| crystal | symmetry | experiment | theory | result |
|---|---|---|---|---|
| YRh3H | Pm-3m | - | r2SCAN | unscreened plasma frequency ωp from the r²SCAN functional 5.72 eV; r2SCAN resistivity of a square wire of width 8 nm at room temperature 27.8 uOhm cm; Ziman resistivity ρe-ph at T = 77 K (r²SCAN) 2.30 uOhm cm; temperature coefficient of the phonon-limited resistivity at room temperature in r2SCAN 0.392 % per K; Drude relaxation time at room temperature (r2SCAN) 8.0 fs; ratio of the largest to the smallest principal resistivity calculated with r2SCAN 1 |
| Pd3Tl2S2 | R-3m | - | r2SCAN | unscreened plasma frequency ωp from the r²SCAN functional 2.87 eV; r2SCAN resistivity of a square wire of width 8 nm at room temperature 100.3 uOhm cm; Ziman resistivity ρe-ph at T = 77 K (r²SCAN) 14.24 uOhm cm; temperature coefficient of the phonon-limited resistivity at room temperature in r2SCAN 0.35 % per K; Drude transport lifetime τtr at room temperature 8.6 fs; ratio of the largest to the smallest principal resistivity calculated with r2SCAN 1.06 |
| ScSnH | P-6m2, hexagonal | - | r2SCAN | unscreened plasma frequency ωp from the r²SCAN functional 5.62 eV; r2SCAN resistivity of a square wire of width 8 nm at room temperature 28.3 uOhm cm; Ziman resistivity ρe-ph at T = 77 K (r²SCAN) 5.29 uOhm cm; temperature coefficient of resistivity (TCR) due to electron-phonon scattering at room temperature 0.349 % per K; Drude relaxation time at room temperature (r2SCAN) 6.3 fs; ratio of the largest to the smallest principal resistivity calculated with r2SCAN 5.25 |
| LaNiPO | P4/nmm, tetragonal | - | r2SCAN | unscreened plasma frequency ωp from the r²SCAN functional 4.00 eV; r2SCAN resistivity of a square wire of width 8 nm at room temperature 51.4 uOhm cm; Ziman resistivity ρe-ph at T = 77 K (r²SCAN) 12.09 uOhm cm; temperature coefficient of resistivity (TCR) due to electron-phonon scattering at room temperature 0.35 % per K; Drude relaxation time at room temperature (r2SCAN) 5.2 fs; ratio of the largest to the smallest principal resistivity calculated with r2SCAN 165.91 |
| B2 ScZn | - | - | r2SCAN | unscreened plasma frequency ωp from the r²SCAN functional 4.75 eV; r2SCAN resistivity of a square wire of width 8 nm at room temperature 30.8 uOhm cm; Ziman resistivity ρe-ph at T = 77 K (r²SCAN) 3.23 uOhm cm; temperature coefficient of the phonon-limited resistivity at room temperature in r2SCAN 0.36 % per K; Drude transport lifetime τtr at room temperature 10.6 fs; ratio of the largest to the smallest principal resistivity calculated with r2SCAN 1 |
| Pd2CuZn | P4/mmm, tetragonal | - | r2SCAN | unscreened plasma frequency ωp from the r²SCAN functional 5.34 eV; r2SCAN resistivity of a square wire of width 8 nm at room temperature 25.9 uOhm cm; Ziman resistivity ρe-ph at T = 77 K (r²SCAN) 0.60 uOhm cm; temperature coefficient of the phonon-limited resistivity at room temperature in r2SCAN 0.355 % per K; Drude relaxation time at room temperature (r2SCAN) 50.4 fs; ratio of the largest to the smallest principal resistivity calculated with r2SCAN 1.05 |
| fluorite-type lanthanum dihydride | - | LaH2 (Fm-3m): plasma energy 3.88 eV (film, ellipsometry) | r2SCAN | unscreened plasma frequency ωp from the r²SCAN functional 3.97 eV; r2SCAN resistivity of a square wire of width 8 nm at room temperature 37.2 uOhm cm; resistivity due to phonon scattering at 77 K, calculated with Ziman's formula 3.68 uOhm cm; temperature coefficient of the phonon-limited resistivity at room temperature in r2SCAN 0.39 % per K; Drude relaxation time at room temperature (r2SCAN) 14.7 fs; ratio of the largest to the smallest principal resistivity calculated with r2SCAN 1 |
| ThNi2H2 | P6/mmm | - | r2SCAN | unscreened plasma frequency ωp from the r²SCAN functional 5.30 eV; r2SCAN resistivity of a square wire of width 8 nm at room temperature 17.7 uOhm cm; Ziman resistivity ρe-ph at T = 77 K (r²SCAN) 3.04 uOhm cm; temperature coefficient of resistivity (TCR) due to electron-phonon scattering at room temperature 0.42 % per K; Drude relaxation time at room temperature (r2SCAN) 9.8 fs; ratio of the largest to the smallest principal resistivity calculated with r2SCAN 1.79 |